Calculated properties

| Compound | Symmetry | Functional | Result | experiment |
|---|---|---|---|---|
| BaCeO3 | #74 | r²SCAN | formation energy -3.4 eV per atom | BaCeO3 (perovskite, Pnma): formation enthalpy -1688.6 kJ/mol, or -3.5002 eV/atom (powder, 298 K, solution calorimetry) |
| EuNaO6Ti2 | #1 | the free ion's multiplets | free f ion's effective moment at 300 K 3.1 μB | - |
| LiReO4 | I-4 | optB86b-vdW | volume 21 Å³ per atom | LiReO4 (P-1): volume 14.47 Å³/atom (diffraction) |
| Br3CsK2 | #63 | r2SCAN+rVV10 | net magnetic moment 0.0 μB per atom | - |
| B5Ba2LiO10 | #11 | r²SCAN | volume 12 Å³ per atom | - |
| CoSiW | #40 | r²SCAN | density 12.52 g/cm³; energy above competing phases -67 meV/atom; cohesive energy 6.17 eV/atom; states at Fermi level 0.22 per eV per atom | - |
| InLiP2Se6 | #163 | r2SCAN+rVV10 | density 4.55 g/cm³; energy above competing phases -30 meV/atom; cohesive energy 3.29 eV/atom | - |
| AsCeS | #129 | r²SCAN | largest atomic moment 0.86 μB; size of the spin polarisation at Fermi level 0.0 % | - |
| Li2MoO4 | #122 | GGA-PBE | density 3.18 g/cm³; energy above competing phases 23 meV/atom; cohesive energy 5.33 eV/atom | Li2MoO4 (R-3): density 3.03 g/cm³ (single crystal) |
| Ir7Lu | #225 | GGA-PBE | shear modulus 174.8 GPa; Young's modulus 435 GPa | - |
| Na2Ho3F11 | P1 | GGA-PBEsol | volume 14 Å³ per atom | - |
| In4Ir | #123 | r²SCAN | volume 25 Å³ per atom | - |
| In2Te3 | #44 | HSEsol | computed band gap 0.9 eV | In2Te3 (α, F-43m): band gap 1.2 eV (0 K) |
| CsS3Ta | #36 | G₀W₀@r2SCAN | least direct gap by G0W0 from r2SCAN 1.56 eV; excess of the least direct gap over the band gap by G0W0 from r2SCAN 0.00 eV | - |
| CaLaVTcO6 | Pc | r2SCAN+U | formation energy -2.9 eV per atom | - |
| BSSe2Tl | #9 | HSE | computed band gap 1.6 eV | - |